Simulation summary

r²SCANh run on beryllium cadmium tin phosphide (BeCdSn₂P₄) (No. 82) finished: volume = 22.4 Å³ per atom
r²SCAN+rVV10 run on Cu₂GeSe₂S (No. 9) finished: volume = 20.1 Å³ per atom
r2SCAN run on bismuth niobium oxide (BiNbO₄) (No. 2) finished: volume = 13.8 Å³ per atom [experimental value: volume = 13.55 Å³/atom (diffraction)]
r2SCAN run on intermetallic ScMgNi (No. 189) finished: volume = 17.5 Å³ per atom
HSE06 run on Rb2MoO4 (Pnma) finished: volume = 21.6 Å³ per atom [experimental value: Rb2MoO4 (C2/m): volume = 20.24 Å³/atom (diffraction)]
r2SCAN run on La4Ge2Sb (I-42d) finished: volume = 30.7 Å³ per atom
r2SCAN run on cesium tantalum tungsten oxide (CsTaWO₆) (No. 74) finished: volume = 15.6 Å³ per atom
r²SCAN+rVV10 run on Mg8Cd16Zn7MoSe32 (C2) finished: volume = 26.3 Å³ per atom
r²SCANh run on calcium bismuth indium oxide (Ca₈BiIn₁₅O₃₂) (No. 166) finished: volume = 14.3 Å³ per atom
r²SCAN+rVV10 run on C2O2N2Br2 (P21/c) finished: volume = 17.0 Å³ per atom
r²SCAN+rVV10 run on Y₄TeS₂ (No. 166) finished: volume = 25.4 Å³ per atom
r2SCAN run on intermetallic ZrIrCu (No. 63) finished: volume = 16.4 Å³ per atom
r²SCAN+rVV10 run on Ga₃₂P₃₂O (No. 8), no spin finished: volume = 20.0 Å³ per atom
r2SCAN run on TaCo2B2 (I4/mmm) finished: volume = 9.5 Å³ per atom
r²SCAN+rVV10 run on MnSi₈As₇S₈ (No. 1) finished: volume = 22.5 Å³ per atom
r2SCAN run on YHf2B6 (P6/mmm) finished: volume = 10.6 Å³ per atom